Computed values

Task: estimate the PBEsol+DMFT result for a neutral Ta vacancy (V(Ta)) in Ta2Pt9Ni (P4/mmm, No. 123) (24-atom cell).
Answer: maximum long-time d-shell magnetic moment in the paramagnetic phase 0.734 μ_B and largest instantaneous d-shell magnetic moment 1.106 μ_B

Task: estimate the MACE-MPA-0 (machine-learned potential) result for BaIrO4 (C2/c, No. 15) (remark: doubtful: it relaxed to a cell whose proportions differ from the given one's by over 8%).
Answer: ΔEf -1.58 eV per atom

Q: What does rev-vdW-DF2 give for Sr8Pd5Au (I-4)?
A: The electronic density of states near the Fermi level (within about 0.4 eV) is 0.472 states/eV per atom.

Q: What does BEEF-vdW give for the Pt4CuSn(100) surface (C2/m, No. 12) (6.6 Å film) (remark: doubtful: it includes the strain energy of another functional's geometry)?
A: The specific surface energy is 1.26 J/m2.

Task: estimate the HISS result for a (001) film of Pt3AgCu8 (about 13 Å thick ({111} on the underlying cubic axes), with Ni for the outermost Cu).
Answer: net magnetization 0.16 μB/atom

Q: What does PBEsol give for a Ge-for-Sb substitution (Ge(Sb)) (site 2 of 2) in Y5ScSb6 (C2/m, No. 12) (1 in 18)?
A: The electronic density of states near the Fermi level (within about 0.4 eV) is 0.213 states/eV per atom.

Task: estimate the r2SCAN result for a (101) film of CoAu5 (about 11 Å thick ({331} on the underlying cubic axes), with Ag for the outermost Au).
Answer: electronic density of states near the Fermi level (within about 0.2 eV) 0.433 states/eV per atom, spin polarization around the Fermi energy -25.69 % and maximum local spin moment 2.172 μ_B

Task: estimate the HSE06 result for FrCs3H4O4 (P1, No. 1).
Answer: θD from elastic constants 136.2 K

Task: estimate the rVV10 result for an atomically thin sheet of Pb3CdSSe3 (Imm2, No. 44) (1 layer).
Answer: calculated minimum vertical band gap 1.256 eV

Q: What does HSE06 give for zinc metastannate (R32, No. 155)?
A: The a-axis lattice constant is 5.263 Å and the cell parameter along the c axis is 14.22 Å.

Task: estimate the PET-MAD-S 1.6 (machine-learned potential) result for strontium indium sulfide (I422, No. 97).
Answer: volume 26.2 Å^3/atom
In experiments on SrIn2S4 (Fddd), the volume is 25.66 Å³/atom (diffraction).

Task: estimate the HSE06 result for a Si-for-Ge substitution (Si(Ge)) in Fe6BGe2 (P-62m, No. 189) (1 in 6) (remark: doubtful: it includes the strain energy of another functional's geometry).
Answer: substitution energy E_sub -0.52 eV